* DyYFe2O6 [Pmc21]: r²SCAN+U (remark: 4f moments left out) largest atomic magnetic moment 3.94 μB, magnetic polarization J 0.00 T, energetic preference for ferromagnetism over the lowest-lying alternative ordering -206 meV per magnetic atom
* Ca2CrSbO6 [R3]: r²SCAN+U largest atomic magnetic moment 2.46 μB, magnetic polarization J 0.00 T, energetic preference for ferromagnetism over the lowest-lying alternative ordering -2 meV per magnetic atom [experiment: Ca2CrSbO6 (P21/c): ordered moment = 2.6 μB (for Cr, low-temperature neutron powder diffraction), saturation moment per atom = 0.236 μB (powder, 5 K, magnetometry)]
* LiLaMnGe2 [I-4m2]: r2SCAN largest atomic magnetic moment 3.85 μB, magnetic polarization J 0.47 T, magnitude of the spin polarisation P at the Fermi energy 44 %, energetic preference for ferromagnetism over the lowest-lying alternative ordering 48 meV per magnetic atom
* NaCu2GeO4 [I-42m]: r2SCAN largest atomic magnetic moment 0.37 μB, magnetic polarization J 0.13 T, magnitude of the spin polarisation P at the Fermi energy 100 %, energetic preference for ferromagnetism over the lowest-lying alternative ordering 12 meV per magnetic atom